First-principles data

chromium iron cobalt germanide (CrFeCo₄Ge₂) (R-3m), -1% biaxial strain parallel to (0001) | PBEsol | out-of-plane strain normal to (0001) 0.646 %
MnFe₃ intermetallic (P4/mmm), +1% biaxial strain parallel to (110) | MEAM (force field) | E(ε) − E(0) 1.618 meV per atom | mean in-plane normal stress in the tension-positive convention 2.188 GPa
magnesium cadmium oxide (Mg₃CdO₄) (Pm-3m), -1% biaxial strain parallel to (001) | HSE06@PBE | calculated energy band gap 2.63 eV
rhombohedral BaTiO3 (R3m) | PBE (remark: without LO-TO splitting) | highest optical phonon frequency at Γ 539 cm^-1; vs expt.: highest zone-centre phonon = 522 cm⁻¹ (single crystal, Raman scattering)
PbMgS2 (R3m) | HSE06@PBE | calculated energy band gap 1.89 eV
Ga₂B₃N₄Sb (R3m) | PBE+D3(BJ) | calculated energy band gap 0.00 eV
ZrTi₃Si₃Ge (Pm), +0.75% biaxial strain parallel to (010) | PET-OMAD-S (machine-learned potential) | E(ε) − E(0) 1.361 meV per atom | mean in-plane normal stress in the tension-positive convention 1.854 GPa
NiSbTe4 (P2/m), -0.8% biaxial strain in the (010) plane | LDA (VWN) | density of states within about 0.2 eV of the Fermi energy 0.596 states/eV per atom
titanium carbide (Ti₈C₅) (R-3m), -2.25% biaxial strain parallel to (0001) | MACE-MPA-0 (machine-learned potential) | atomic volume 12.0 Å3/atom
ZnIn2SnO6 (P-6m2), at 3 GPa | PBE | cell length a 3.531 Å | c 11.93 Å | volumetric mass density 6.570 g/cc | mean nearest-neighbour (NN) spacing 2.049 Å | distance from tin to the closest atom in its first coordination shell 1.981 Å | longest Sn bond length in the first coordination shell 2.039 Å
PbSi₂CGe₂ (P3m1) | r²SCAN | density of states within about 0.2 eV of the Fermi energy 0.256 states/eV per atom
La3CrPbO8 (Cmcm) | r²SCAN | calculated E_CBM − E_VBM over the mesh k-points only (may exceed the true E_g, taken as 0 if below 0.1 eV) 0.17 eV